Calculated properties

According to DFT (r2SCAN), Ga₄NPAs₂ in I4̄2m has a ΔE vs. P4̄m2 order of -5.848 meV/atom.
At the MACE-MPA-0 (machine-learned potential) level, Ca₃AlNSb₂ in Immm shows a lowest q = 0 optical phonon frequency ν_opt (minus sign if imaginary) of -60.01 1/cm.
At the DFT (PBEsol) level, L10 NiFe in P4/mmm shows a V/N of 11 Å^3/atom. When it is measured, the volume is 11.49 Å³/atom (diffraction).
According to PBE0, rock salt barium monoxide in Fm3̄m has a calculated VBM–CBM gap of 4.0 eV. When it is measured, the band gap is 4.2 eV (single crystal).